First-principles data

Compound & Space group & System & Functional & Remark & Result & observed \\
\hline
InNaSe$_{2}$ & C2 & - & DFT-LDA & doubtful: it includes the strain energy of another functional's geometry & E$_{form}$ -0.75 eV atom⁻¹ & - \\
cubic GaN & - & - & DFT (PBEsol) & - & VRH Poisson's ratio 0.261; empirically estimated Vickers hardness 16.14 GPa; longitudinal acoustic velocity (polycrystalline average) 7.355 km/s; speed of sound (shear waves, polycrystal) 4.180 km/s; Θ$_{D}$ (elastic) 615.4 K & Knoop hardness 1830 kgf/mm², or 17.95 GPa (zincblende); GaN (P63mc): Poisson's ratio 0.23 (biaxial strain, survey of literature data, x-ray lattice strain), longitudinal speed of sound 7.8 km/s (from the single-crystal elastic constants), transverse speed of sound 4.444 km/s (single crystal, average of measured single-crystal elastic constants), Debye temperature 653 K (single crystal, from elastic constants, average of measured single-crystal elastic constants) \\
SnNa$_{2}$Cl$_{6}$ & P$\bar{3}$1m & - & DFT (r2SCAN) & - & volume per atom 25.2 Å3/atom & - \\
AlCuAgSc & F$\bar{4}$3m & - & RPA@r2SCAN & - & E$_{form}$ -0.33 eV atom⁻¹ & - \\
B$_{4}$P$_{2}$AsSb & R3m & 12 GPa & hybrid DFT (HSE06) & - & calculated band gap 0.71 eV & - \\
InGa2Al3As6 & P3m1 & +1.5% biaxial strain in the (0001) plane & hybrid DFT (HSE06) & - & ε$_{⊥}$ (normal to the (0001) plane) -0.619 % & - \\
FeKO$_{3}$ & R3 & - & hybrid DFT (HSE06) & - & ρ$_{calc}$ 3.602 g/cm3; average nearest-neighbor distance ⟨d$_{NN}$⟩ 1.977 Å; a-axis lattice constant 5.032 Å; lattice parameter c 18.03 Å; average K-site bond length (6 nearest neighbors) 2.709 Å & - \\
MoP & P-6m2 & +3.6% shear strain between [11-20] and [0001] & rSCAN & - & density of states N(E) averaged over approximately E$_{F}$ ± 0.2 eV 0.382 states/eV per atom; mean Fermi speed 6.299 10⁵ m/s & - \\
PtTe$_{5}$ & P2/m & - & HSEsol & - & density of states N(E) averaged over approximately E$_{F}$ ± 0.2 eV 0.125 states/eV per atom; G$_{H}$ 27.60 GPa; Young's modulus (Voigt–Reuss–Hill average) 68.48 GPa; VRH Poisson's ratio 0.241; longitudinal acoustic velocity (polycrystalline average) 3.157 km/s; speed of sound (shear waves, polycrystal) 1.845 km/s & - \\
MoNb$_{2}$TiN$_{4}$ & P3m1 & - & hybrid DFT (HSE06) & - & volume per atom 10.2 Å3/atom & - \\
RuCuAl & P4/nmm & - & DFT (PBEsol) & - & density of states N(E) averaged over approximately E$_{F}$ ± 0.2 eV 0.754 states/eV per atom & - \\
Ga$_{6}$As$_{5}$Sb & Pmm2 & - & DFT (r2SCAN) & - & a-axis lattice constant 4.066 Å; lattice constant b 12.21 Å; lattice parameter c 5.730 Å; ρ$_{calc}$ 5.342 g/cm3; average nearest-neighbor distance ⟨d$_{NN}$⟩ 2.469 Å & - \\
Mo$_{5}$Ta & Cmmm & (001) in-plane biaxial strain of +1% & hybrid DFT (HSE06) & without LO-TO splitting & highest Γ-point phonon frequency 285 cm-1 & - \\
ScCsC2S6 & R-3 & on the lattice of CsAlC2S6 & DFT (PBEsol) & - & wavenumber of the lowest-lying optical phonon at the Brillouin zone centre (negative if imaginary) -56.13 cm-1 & - \\
CaScNi2Ga2 & P-3m1 & - & DFT (PBEsol) & - & bulk modulus 78 GPa & - \\
ScAsO$_{4}$ & P2/c & - & SevenNet-l3i5+D3(BJ) (machine-learned potential) & - & volume per atom 10.5 Å3/atom & - \\
V$_{4}$C & I4$_{1}$/amd & - & HSE03+SOC & - & calculated band gap 0.00 eV & - \\
AlLiS$_{2}$ & P$\bar{4}$m2 & - & TM & - & electron band mass 0.48 m_e & - \\
Mg$_{2}$BaN$_{2}$ & P$\bar{3}$m1 & - & DFT (r2SCAN) & - & a-axis lattice constant 3.673 Å; lattice parameter c 6.699 Å; ρ$_{calc}$ 4.538 g/cm3; average nearest-neighbor distance ⟨d$_{NN}$⟩ 2.333 Å; mean bond length at the Ba site for 6-fold coordination 2.897 Å & - \\
Ti2In2N & R-3m & - & DFT (r2SCAN) & - & density of states N(E) averaged over approximately E$_{F}$ ± 0.2 eV 0.535 states/eV per atom; intraband plasma frequency ω$_{p}$ (isotropic average) 3.817 eV; unscreened plasma energy in the basal plane 4.235 eV; Drude plasma energy ħω_p along the c axis 2.797 eV; ρ$_{0λ}$ averaged over transport directions 16.47 10⁻¹⁶ Ω m²; ab-plane ρ × λ 15.29 10⁻¹⁶ Ω m² & - \\
Au2CuSn & R3m & -0.5% biaxial strain in the (10-10) plane & DFT (PBEsol) & without LO-TO splitting & highest Γ-point phonon frequency 193 cm-1 & - \\
GaVO$_{3}$ & R$\bar{3}$ & - & CHGNet 0.3.0 (machine-learned potential) & - & wavenumber of the lowest-lying optical phonon at the Brillouin zone centre (negative if imaginary) 131.1 cm-1 & - \\
YLa$_{2}$Mg & P4mm & - & DFT (r2SCAN) & - & E$_{form}$ -0.05 eV atom⁻¹ & - \\
IrLaAsO & P4/nmm & - & mBEEF & - & volume per atom 17.9 Å3/atom & - \\
MgTiPd2 & Fm-3m & - & hybrid DFT (HSE06) & without LO-TO splitting & highest Γ-point phonon frequency 291 cm-1 & - \\
NbCuNa$_{2}$S$_{4}$ & I$\bar{4}$2m & - & DFT (r2SCAN) & - & E$_{form}$ -1.05 eV atom⁻¹ & - \\
InCuMg$_{2}$Se$_{4}$ & I$\bar{4}$2m & in the Mg$_{2}$CuGaSe$_{4}$ lattice & r2SCAN+D3(BJ) & - & calculated band gap 1.32 eV & - \\
MnRb$_{2}$Cl$_{5}$Br & I4mm & - & DFT (PBEsol) & - & volume per atom 26.9 Å3/atom & - \\
GaZnCoAg & F$\bar{4}$3m & - & MS-PBEl & - & total magnetic moment per atom 0.38 μ_B/atom & - \\
TiZrTe$_{4}$ & P2/m & -2% axial strain in the [001] direction & HSE06+D3(BJ) & - & E(ε) − E(0) 3.130 meV atom⁻¹; uniaxial stress σ (positive in tension) -1.912 GPa & - \\
Cd$_{3}$MgS$_{4}$ & P3m1 & - & DFT (r2SCAN) & without LO-TO splitting & highest Γ-point phonon frequency 362 cm-1 & - \\
Rb4Li2BiSb & Amm2 & +3% uniaxial strain along [001] & PET-OMat-S (machine-learned potential) & - & volume per atom 42.0 Å3/atom & - \\